Computed values

Task: estimate the PBEsol result for Hf<sub>3</sub>C<sub>2</sub>O (No. 164).
Answer: volume 12.1 Å³ per atom

Task: estimate the r²SCAN result for ZrV3P2 (I4mm).
Answer: volume 14.2 Å³ per atom

Q: What does PBEsol give for MgO<sub>2</sub> (No. 205) (+3% uniaxial strain along [001])?
A: The volume is 9.6 Å³ per atom.

Q: What does BEEF-vdW give for K<sub>3</sub>La<sub>3</sub>S<sub>3</sub>Te<sub>2</sub>Se (No. 8)?
A: The volume is 33.7 Å³ per atom.

Task: estimate the PET-OMAD-S (machine-learned potential) result for Rb<sub>2</sub>LiIrI<sub>6</sub> (No. 164).
Answer: volume 38.2 Å³ per atom

Experimentally, Ta3Au (Pm-3n) has a volume of 17.78 Å³/atom (diffraction).
Q: What does MS2 give for Ta<sub>3</sub>Au (No. 123)?
A: The volume is 17.4 Å³ per atom.

Q: What does GFN1-xTB (tight binding) give for AlP (No. 136) (+3% biaxial strain in the (100) plane)?
A: The volume is 23.2 Å³ per atom.

Task: estimate the r²SCAN result for InGa<sub>2</sub>As<sub>3</sub> (No. 186).
Answer: volume 24.6 Å³ per atom

When Pd3Sn (Pm-3m) is measured, the volume is 15.61 Å³/atom (diffraction).
Task: estimate the vdW-DF3-opt1 result for Cu3Au-type Pd<sub>3</sub>Sn.
Answer: volume 15.9 Å³ per atom

Task: estimate the r²SCAN result for ZnMoN<sub>2</sub> (No. 194).
Answer: volume 9.8 Å³ per atom

Q: What does LDA give for Ca<sub>3</sub>GeF<sub>2</sub> (No. 63)?
A: The volume is 20.6 Å³ per atom.

Q: What does r²SCAN-L give for NbW<sub>3</sub>CN<sub>3</sub> (No. 25)?
A: The volume is 10.5 Å³ per atom.

Task: estimate the r²SCAN+D3(BJ) result for In5P3As2 (Imm2).
Answer: volume 26.4 Å³ per atom

Q: What does LDA give for TaPt<sub>2</sub>Ni (No. 119)?
A: The volume is 14.1 Å³ per atom.

Task: estimate the PBEsol result for spinel Ni<sub>2</sub>GeO<sub>4</sub> (+2% biaxial strain in the (001) plane).
Answer: volume 10.0 Å³ per atom

Experiment gives PbS (Fm-3m) at ambient pressure a volume of 25.91 Å³/atom (150 K, diffraction).
Task: estimate the PBEsol result for PbS (No. 11) (at 6 GPa).
Answer: volume 24.6 Å³ per atom

Q: What does PBEsol give for B<sub>5</sub>PAsSb<sub>3</sub> (No. 160) (-0.75% biaxial strain in the (10-10) plane)?
A: The volume is 15.5 Å³ per atom.

Task: estimate the HSE06 result for Ga<sub>2</sub>NSb (No. 26) (+2.4% uniaxial strain along [100]).
Answer: volume 18.9 Å³ per atom

Q: What does PBEsol give for Ba2NI (P63/mmc) (at 0.5 GPa)?
A: The volume is 30.2 Å³ per atom.

Q: What does r²SCAN+D3(BJ)+SOC give for CsKAgSb (No. 11)?
A: The volume is 36.8 Å³ per atom.

Task: estimate the HSE06 result for Rb2SeSO5 (P1).
Answer: volume 22.0 Å³ per atom

Task: estimate the PBEsol result for LaAg<sub>2</sub>Au<sub>2</sub>In (No. 44).
Answer: volume 20.5 Å³ per atom

Q: What does PBEsol give for Na<sub>2</sub>HPS<sub>4</sub> (No. 1)?
A: The volume is 22.2 Å³ per atom.

Q: What does N12 give for NaLuO<sub>2</sub> (No. 194) (at 4 GPa)?
A: The volume is 12.7 Å³ per atom.